Computed values

r2SCAN meta-GGA run on Er3CuSiS7 in P63 finished: shear elastic modulus = 37.2 GPa, Young's modulus E = 95.5 GPa, ν = 0.29, crystallographic density D_x = 5.77 g/cm^3, inverse volume compressibility = 72.1 GPa, universal anisotropy index (5G_V/G_R + K_V/K_R − 6) = 0.78 [measured: density = 5.785 g/cm³ (hexagonal, calculated from X-ray cell)]
r2SCAN meta-GGA run on Ca4Ru2O9 in P2_1/c, no. 14 finished: shear elastic modulus = 71.0 GPa, Young's modulus E = 183 GPa, ν = 0.29, crystallographic density D_x = 4.59 g/cm^3, inverse volume compressibility = 144 GPa, universal anisotropy index (5G_V/G_R + K_V/K_R − 6) = 0.24
r2SCAN meta-GGA run on Y4Ni3Au in Pmm2, no. 25 finished: shear elastic modulus = 25.2 GPa, Young's modulus E = 68.7 GPa, ν = 0.36, crystallographic density D_x = 7.19 g/cm^3, inverse volume compressibility = 82.2 GPa, universal anisotropy index (5G_V/G_R + K_V/K_R − 6) = 0.50
r2SCAN meta-GGA run on CrPdPt6 in P4/mmm, no. 123 finished: shear elastic modulus = 78.2 GPa, Young's modulus E = 212 GPa, ν = 0.35, crystallographic density D_x = 18.4 g/cm^3, inverse volume compressibility = 243 GPa, universal anisotropy index (5G_V/G_R + K_V/K_R − 6) = 0.22
r2SCAN meta-GGA run on o-lithium tetrahydroborate finished: shear elastic modulus = 5.0 GPa, Young's modulus E = 13.6 GPa, ν = 0.35, crystallographic density D_x = 0.70 g/cm^3, inverse volume compressibility = 13.4 GPa, universal anisotropy index (5G_V/G_R + K_V/K_R − 6) = 5.1 [measured: density = 0.66 g/cm³ (orthorhombic), bulk modulus = 14.5 GPa]
r2SCAN meta-GGA run on YFeGa5 in P4/mmm finished: shear elastic modulus = 57.1 GPa, Young's modulus E = 140 GPa, ν = 0.22, crystallographic density D_x = 6.71 g/cm^3, inverse volume compressibility = 83.9 GPa, universal anisotropy index (5G_V/G_R + K_V/K_R − 6) = 0.12
r2SCAN meta-GGA run on Zr3Cu2Al7 in R-3m, no. 166 finished: shear elastic modulus = 90.8 GPa, Young's modulus E = 219 GPa, ν = 0.21, crystallographic density D_x = 4.98 g/cm^3, inverse volume compressibility = 125 GPa, universal anisotropy index (5G_V/G_R + K_V/K_R − 6) = 0.01
r2SCAN+U+rVV10 run on NiTa2F12 in P-1, no. 2 finished: shear elastic modulus = 19.4 GPa, Young's modulus E = 46.7 GPa, ν = 0.20, crystallographic density D_x = 5.55 g/cm^3, inverse volume compressibility = 24.9 GPa, universal anisotropy index (5G_V/G_R + K_V/K_R − 6) = 0.51
r2SCAN meta-GGA run on ScTaRu2 in P4/mmm, no. 123 finished: shear elastic modulus = 108 GPa, Young's modulus E = 275 GPa, ν = 0.27, crystallographic density D_x = 11.1 g/cm^3, inverse volume compressibility = 202 GPa, universal anisotropy index (5G_V/G_R + K_V/K_R − 6) = 0.27
r2SCAN meta-GGA run on ZrIrIn in P-62m finished: shear elastic modulus = 60.3 GPa, Young's modulus E = 161 GPa, ν = 0.33, crystallographic density D_x = 11.7 g/cm^3, inverse volume compressibility = 156 GPa, universal anisotropy index (5G_V/G_R + K_V/K_R − 6) = 0.57
r2SCAN meta-GGA run on Y8GeP3S4 in R-3m, no. 166 finished: shear elastic modulus = 60.9 GPa, Young's modulus E = 149 GPa, ν = 0.22, crystallographic density D_x = 4.65 g/cm^3, inverse volume compressibility = 88.6 GPa, universal anisotropy index (5G_V/G_R + K_V/K_R − 6) = 0.50
r2SCAN meta-GGA run on tetragonal Mo5Si3 in I4/mcm finished: shear elastic modulus = 131 GPa, Young's modulus E = 336 GPa, ν = 0.28, crystallographic density D_x = 8.24 g/cm^3, inverse volume compressibility = 256 GPa, universal anisotropy index (5G_V/G_R + K_V/K_R − 6) = 0.07 [measured: shear modulus = 126 GPa (single crystal, average of single-crystal elastic constants), Young's modulus = 323 GPa, Poisson's ratio = 0.278 (single crystal, average of single-crystal elastic constants), density = 8.24 g/cm³ (tetragonal), bulk modulus = 242 GPa (single crystal, average of single-crystal elastic constants)]
r2SCAN meta-GGA run on Tb2Ti2O5S2 in I4/mmm, no. 139 finished: shear elastic modulus = 68.0 GPa, Young's modulus E = 176 GPa, ν = 0.30, crystallographic density D_x = 5.65 g/cm^3, inverse volume compressibility = 143 GPa, universal anisotropy index (5G_V/G_R + K_V/K_R − 6) = 0.65
r2SCAN meta-GGA run on Y3Mg3Ir2Au in P-62m finished: shear elastic modulus = 33.3 GPa, Young's modulus E = 89.0 GPa, ν = 0.34, crystallographic density D_x = 8.06 g/cm^3, inverse volume compressibility = 91.7 GPa, universal anisotropy index (5G_V/G_R + K_V/K_R − 6) = 0.11
r2SCAN+rVV10 run on CoPt3O8 in R-3m finished: shear elastic modulus = 52.2 GPa, Young's modulus E = 131 GPa, ν = 0.26, crystallographic density D_x = 9.42 g/cm^3, inverse volume compressibility = 53.9 GPa, universal anisotropy index (5G_V/G_R + K_V/K_R − 6) = 9.6
r2SCAN meta-GGA run on silver metavanadate (AgVO3) in R-3, no. 148 finished: shear elastic modulus = 31.9 GPa, Young's modulus E = 88.0 GPa, ν = 0.38, crystallographic density D_x = 5.79 g/cm^3, inverse volume compressibility = 117 GPa, universal anisotropy index (5G_V/G_R + K_V/K_R − 6) = 2.2 [measured: AgVO3 (orthorhombic): density = 5200 kg/m³]
r2SCAN meta-GGA run on ZrPd2Zn2 in C2/m, no. 12 finished: shear elastic modulus = 30.2 GPa, Young's modulus E = 84.7 GPa, ν = 0.40, crystallographic density D_x = 9.21 g/cm^3, inverse volume compressibility = 141 GPa, universal anisotropy index (5G_V/G_R + K_V/K_R − 6) = 3.6
r2SCAN meta-GGA run on V4AuC2S in P-6m2 finished: shear elastic modulus = 93.1 GPa, Young's modulus E = 242 GPa, ν = 0.30, crystallographic density D_x = 8.03 g/cm^3, inverse volume compressibility = 203 GPa, universal anisotropy index (5G_V/G_R + K_V/K_R − 6) = 0.18
r2SCAN meta-GGA run on BaSrLaBiO6 in Pc, no. 7 finished: shear elastic modulus = 44.2 GPa, Young's modulus E = 117 GPa, ν = 0.32, crystallographic density D_x = 6.77 g/cm^3, inverse volume compressibility = 107 GPa, universal anisotropy index (5G_V/G_R + K_V/K_R − 6) = 0.41
r2SCAN meta-GGA run on LaRhP in I4_1md, no. 109 finished: shear elastic modulus = 39.6 GPa, Young's modulus E = 107 GPa, ν = 0.36, crystallographic density D_x = 7.35 g/cm^3, inverse volume compressibility = 123 GPa, universal anisotropy index (5G_V/G_R + K_V/K_R − 6) = 0.05
r2SCAN meta-GGA run on Sr2RuRhSi2 in P-4m2, no. 115 finished: shear elastic modulus = 32.2 GPa, Young's modulus E = 75.3 GPa, ν = 0.17, crystallographic density D_x = 4.85 g/cm^3, inverse volume compressibility = 23.8 GPa, universal anisotropy index (5G_V/G_R + K_V/K_R − 6) = 4.1
r2SCAN meta-GGA run on Sr2Au3Ge in Pmm2, no. 25 finished: shear elastic modulus = 24.5 GPa, Young's modulus E = 64.6 GPa, ν = 0.32, crystallographic density D_x = 9.27 g/cm^3, inverse volume compressibility = 52.2 GPa, universal anisotropy index (5G_V/G_R + K_V/K_R − 6) = 0.68
r2SCAN meta-GGA run on Suzuki-type Li6MgBr8 in Fm-3m, no. 225 finished: shear elastic modulus = 16.2 GPa, Young's modulus E = 39.8 GPa, ν = 0.23, crystallographic density D_x = 3.54 g/cm^3, inverse volume compressibility = 24.8 GPa, universal anisotropy index (5G_V/G_R + K_V/K_R − 6) = 0.15
r2SCAN meta-GGA run on Ba4Cu3Si20 in Pm-3n finished: shear elastic modulus = 44.4 GPa, Young's modulus E = 113 GPa, ν = 0.27, crystallographic density D_x = 3.92 g/cm^3, inverse volume compressibility = 80.4 GPa, universal anisotropy index (5G_V/G_R + K_V/K_R − 6) = 0.08
r2SCAN meta-GGA run on Hf2TaN4 in Fd-3m, no. 227 finished: shear elastic modulus = 109 GPa, Young's modulus E = 285 GPa, ν = 0.31, crystallographic density D_x = 11.1 g/cm^3, inverse volume compressibility = 249 GPa, universal anisotropy index (5G_V/G_R + K_V/K_R − 6) = 0.02
r2SCAN+U run on Ca2NiIrO6 in P2_1/c, no. 14 finished: shear elastic modulus = 70.5 GPa, Young's modulus E = 184 GPa, ν = 0.30, crystallographic density D_x = 6.25 g/cm^3, inverse volume compressibility = 156 GPa, universal anisotropy index (5G_V/G_R + K_V/K_R − 6) = 0.11
r2SCAN+rVV10 run on C8H10N4OS2 in P2_1, no. 4 finished: shear elastic modulus = 4.6 GPa, Young's modulus E = 12.4 GPa, ν = 0.35, crystallographic density D_x = 1.59 g/cm^3, inverse volume compressibility = 12.5 GPa, universal anisotropy index (5G_V/G_R + K_V/K_R − 6) = 1.0
r2SCAN meta-GGA run on Sc2Pd2Bi in P4/mbm finished: shear elastic modulus = 32.9 GPa, Young's modulus E = 89.1 GPa, ν = 0.35, crystallographic density D_x = 8.59 g/cm^3, inverse volume compressibility = 101 GPa, universal anisotropy index (5G_V/G_R + K_V/K_R − 6) = 0.00
r2SCAN meta-GGA run on Zr5O2N in C2/c, no. 15 finished: shear elastic modulus = 110 GPa, Young's modulus E = 275 GPa, ν = 0.25, crystallographic density D_x = 6.94 g/cm^3, inverse volume compressibility = 183 GPa, universal anisotropy index (5G_V/G_R + K_V/K_R − 6) = 0.03
r2SCAN+rVV10 run on Cs2Li2PaSe4 in C2/m, no. 12 finished: shear elastic modulus = 17.9 GPa, Young's modulus E = 45.1 GPa, ν = 0.26, crystallographic density D_x = 5.19 g/cm^3, inverse volume compressibility = 31.2 GPa, universal anisotropy index (5G_V/G_R + K_V/K_R − 6) = 0.42
r2SCAN+rVV10 run on GaGeTe in R-3m finished: shear elastic modulus = 22.7 GPa, Young's modulus E = 55.5 GPa, ν = 0.22, crystallographic density D_x = 5.40 g/cm^3, inverse volume compressibility = 29.4 GPa, universal anisotropy index (5G_V/G_R + K_V/K_R − 6) = 1.6 [measured: density = 5.46 g/cm³ (rhombohedral, calculated from lattice parameters, X-ray)]
r2SCAN meta-GGA run on Ba3SrZn2W2O12 in R3m, no. 160 finished: shear elastic modulus = 64.5 GPa, Young's modulus E = 168 GPa, ν = 0.31, crystallographic density D_x = 7.49 g/cm^3, inverse volume compressibility = 145 GPa, universal anisotropy index (5G_V/G_R + K_V/K_R − 6) = 0.74